{"compound": "TaRu intermetallic", "space_group": "P4/mmm, no. 123", "system": "-1% equibiaxial strain in (110)", "method": "PBEsol", "strain component in the direction normal to (110) [%]": 1.299}
{"compound": "ordered Ba0.5Sr0.5TiO3", "space_group": "Pm, no. 6", "system": "uniaxial [100] strain of +1.5%", "method": "PBE", "volume per atom [A^3/atom]": 12.9}
{"compound": "zinc-blende GaSb", "space_group": "F-43m", "system": "+3% biaxial strain in the (001) plane", "method": "RPBE+D3", "remark": "without LO-TO splitting", "highest-frequency Γ mode without LO–TO splitting [cm^-1]": 208, "experimental value": "GaSb (F-43m): highest zone-centre phonon = 226 cm⁻¹ (by Raman scattering, on a bulk sample)"}
{"compound": "hcp Cu", "system": "at 9 gigapascals", "method": "PBEsol", "length of lattice vector a [Å]": 2.483, "c [Å]": 4.055, "density [g cm⁻³]": 9.748, "mean nearest-neighbour distance [Å]": 2.483, "minimum first-shell distance around Cu [Å]": 2.483, "longest Cu bond length in the first coordination shell [Å]": 2.483, "experimental value": "Cu (fcc, Fm-3m) at ambient pressure: density = 8.933 g/cm³ (293 K, X-ray)"}